crystal; symmetry; case; theory; remark; result; experiment
Ag2HgCl3I; #1; -; HSE06; -; computed smallest direct gap 2.565 eV; -
V4NiPd; #10; -; vdW-DF2; -; density of states within about 0.4 eV of the Fermi level 1.181 states/eV per atom; -
NbTiMo4; #65; -; optB88-vdW; -; density of states within about 0.2 eV of the Fermi level 0.591 states/eV per atom; -
Hf3Te2SeH3I3; #8; -; SevenNet-l3i5+D3(BJ) (machine-learned potential); -; formation energy -1.01 eV per atom; -
ordered Cs0.5Na0.5MgAs; #99; -; r2SCAN; without LO-TO splitting; highest zone-center phonon 303 cm⁻¹; -
MnFeAl4; P4/mmm; -; PBEsol+SOC; -; magnetic moment 0.16 μB per atom; -
Cu8Co; #139; -; PBEsol; -; bulk modulus 173 GPa; -
NbCoNiAl; #216; at 3 GPa; optB86b-vdW; -; magnetic moment 0.18 μB per atom; -
Cu4S3O; #121; -; r2SCAN; -; density of states within about 0.2 eV of the Fermi level 0.421 states/eV per atom; -
NbRh3; #221; -1% biaxial strain in the (111) plane; r2SCAN; -; volume 14.2 Å³ per atom; unstrained NbRh3 (Pm-3m): volume = 14.43 Å³/atom (diffraction)
V2MoO8; #35; -1% uniaxial strain along [100]; HSE06; -; computed band gap 2.28 eV; -
VRu2Zn; #123; at 8 GPa; r2SCAN; without LO-TO splitting; highest zone-center phonon 285 cm⁻¹; -
Mg2Ni; #140; -; r2SCAN; doubtful; density of states within about 0.2 eV of the Fermi level 0.307 states/eV per atom; -
KCs2P; #225; -; MN15; -; volume 39.4 Å³ per atom; -
ordered GaP0.8As0.2; #160; -; r2SCAN; -; volume 20.7 Å³ per atom; -
La2YSn; P4/mmm; -; SCAN+rVV10; -; computed band gap 0.00 eV; -
wurtzite ZnS; #186; at 2 GPa; DD-r²SCANH; -; computed band gap 4.03 eV; ZnS (2H, P63mc) at ambient pressure: band gap = 3.91 eV (2 K, gap at Gamma)
ordered In0.2Al0.8P0.4Sb0.6; #8; -; r²SCAN-L; -; hole mass (harmonic mean over directions) 0.376 m_e; -
CdSnBiSb; #8; -; PET-OMAD-S (machine-learned potential); -; highest zone-centre vibration of the computed cell 168.0 cm⁻¹; -
CaCu2Au3; #191; -; PET-OMAD-S (machine-learned potential); -; lowest optical phonon at the zone centre (negative if imaginary) 39.32 cm⁻¹; -
Sb2STeSe; #10; -; LDA; without LO-TO splitting; highest zone-center phonon 213 cm⁻¹; -
CS2; #64; at 3 GPa; HSE06+BSE; -; binding energy of the lowest direct exciton 1.256 eV; -
two-layer pseudowollastonite (CaSiO3); C2/c; -1% biaxial strain in the (001) plane; GW (G0W0 from r²SCAN); -; computed band gap 7.45 eV; -
Ca4ZnO5; I4; -; rigid-ion Morse (force field); without LO-TO splitting; highest zone-center phonon 563 cm⁻¹; -
ZrPt2Ag; #139; -; HSE06; -; volume 16.7 Å³ per atom; -
TiIrAgAl6; P4mm; -; PBEsol; -; lowest optical phonon at the zone centre (negative if imaginary) 62.79 cm⁻¹; -
BaPdAlGa; #160; -; PET-MAD-S 1.6 (machine-learned potential); without LO-TO splitting; highest zone-center phonon 261 cm⁻¹; -
Mg3HgSe4; P-43m; -; r2SCAN; -; "lowest optical phonon at the zone centre (negative if imaginary) 40.87 cm⁻¹; mean lattice thermal conductivity at 300 K 3.545 W/(m K); mean lattice thermal conductivity at 300 K with a single isotope of each element 3.653 W/(m K)"; -
CsRhSe2; #166; -; PET-OMat-S (machine-learned potential); -; "lowest optical phonon at the zone centre (negative if imaginary) 51.02 cm⁻¹; mean lattice thermal conductivity at 300 K 2.494 W/(m K); lattice thermal conductivity across the c axis at 300 K 3.146 W/(m K); lattice thermal conductivity along the c axis at 300 K 1.189 W/(m K); mean lattice thermal conductivity at 300 K with a single isotope of each element 2.512 W/(m K)"; -
ordered Cd0.2Mg0.6Zn0.2S0.4Te0.6; #8; -; r2SCAN; -; "hole mass (harmonic mean over directions) 0.644 m_e; highest zone-centre vibration of the computed cell 345.9 cm⁻¹; energy of mixing from CdZn4S2Te3 and CdMg4S2Te3 in the Cm structure 36.79 meV/atom"; -
ScAuAg; I4mm; -2% uniaxial strain along [110]; HSE06; -; lowest optical phonon at the zone centre (negative if imaginary) 107.7 cm⁻¹; -
YZr2Al6; #191; -; MACE-MPA-0 (machine-learned potential); -; volume 18.7 Å³ per atom; -